Calculated properties

At the DFT (r2SCAN) level, LiO₈ (C2) shows an energy of formation of -0.20 eV/atom.
According to DFT (r2SCAN), Cu₂SnO₃ (Imm2) has an energy of formation of -0.85 eV/atom.
At the DFT (r2SCAN) level, rock salt ZrN (-1.2% uniaxial strain along [001]) shows a volume of 12.0 Å³/atom. In the lab, unstrained ZrN (Fm-3m) shows a volume of 11.99 Å³/atom (diffraction).
At the DFT (r2SCAN) level, LaYNb2O8 (I-4) shows a calculated smallest direct gap of 4.509 eV.
According to DFT (r2SCAN), La₂YRu₃Si₆ (C2/m) has an energy of formation of -0.78 eV/atom.
According to hybrid DFT (HSE06), Ba₃Ga₂O₆ (I4/mmm) (on the lattice of Ba3In2O6) has a calculated smallest direct gap of 2.281 eV.
At the DFT (r2SCAN) level, In₄NSb₃ (R3m) shows a lowest optical phonon at the zone centre (negative if imaginary) of 23.68 cm⁻¹.
According to AM05, Ti₂TaSn (Ama2) has a calculated band gap of 0.00 eV.
At the hybrid DFT (HSE06) level, Ba₄Hf₃O₁₀ (I4/mmm) (+0.75% shear strain between [100] and [001]) shows a mean distance to the nearest neighbour of 2.249 Å, a shortest distance from O to its first shell of neighbours of 2.072 Å and a longest distance from O to its first shell of neighbours of 2.114 Å.
At the hybrid DFT (HSE06) level, HfCr2SiC4 (P3m1) (remark: without LO-TO splitting) shows a top optical phonon of 745 cm-1.
According to BLYP, CuAu-I ordered In₀.₅Ga₀.₅As has a volume of 28.3 Å³/atom.
According to hybrid DFT (HSE06), Na3SbS2Se2 (Fmm2) (remark: without LO-TO splitting) has a top optical phonon of 389 cm-1.
According to DFT-PBEsol, TaZrWMo (P4mm) has a density of states within about 0.2 eV of the Fermi level of 1.162 states/eV per atom, a mean Fermi velocity of 4.856 10⁵ m/s, a shear modulus (Hill average) of 47.32 GPa, a Young's modulus (Hill average) of 131.6 GPa, an elastic constant C11 of 286.5 GPa and an elastic constant C12 of 178.7 GPa.
At the optB88-vdW level, ordered W₀.₃₇₅Mo₀.₆₂₅ (P4/mmm) (on the lattice of W3Cr5) shows a density of states within about 0.2 eV of the Fermi level of 0.545 states/eV per atom.
According to r2SCAN+D3(BJ), SnCl₃ (C2/m) (at 8 GPa) (remark: doubtful: the cells may differ in a second way, such as a distortion that only some of them made, so their differences needn't come from the stated change) has a calculated smallest direct gap of 2.074 eV.
At the DFT-PBEsol level, In₂AlGaSe₄ (C2) shows a mean distance from the Se site to its 2 nearest neighbours of 2.424 Å.